Experiment gives ZrAl3 (I4/mmm) a Debye temperature of 575 K (from elastic constants, from measured room-temperature elastic constants). According to PET-OMAD-S (machine-learned potential), L12 zirconium trialuminide has a speed of sound (longitudinal, polycrystalline) of 6.391 km s⁻¹, a transverse wave speed cT in a polycrystalline solid of 3.705 km s⁻¹ and a ΘD (elastic) of 477.2 K.